First-principles data

formula, symmetry, system, experiment, functional, volume per atom [Å^3/atom]
ordered In0.5Ga1.5O3, Cm, -, -, PBE, 11.8
AlCuNiRu, F-43m, -, -, PBE, 12.7
BeO, P42/mnm, -1% biaxial strain in the (001) plane, unstrained BeO (P42/mnm): volume = 6.97 Å³/atom (diffraction), PBEsol, 7.1
Fe3Ni2, C2/m, [001] axis strained uniaxially by -2.25%, -, PBE, 11.3